First-principles data

formula, symmetry, expt., method, computed E_gap [eV]
BiSCl, P21/m, "BiSCl (SbSI type, Pnma): band gap 1.89 eV", HSE06, 2.5
Rb3AgC4, R-3m, -, DD-RSH-CAM with spin-orbit coupling, 5.9
Cs2TiW3O12, R-3m, "CsTi0.5W1.5O6 (alloy, Fd-3m): band gap 3.5 eV (diffuse reflectance)", r2SCAN, 2.9
HfMoO4(TeO3), R3, -, r2SCAN, 4.5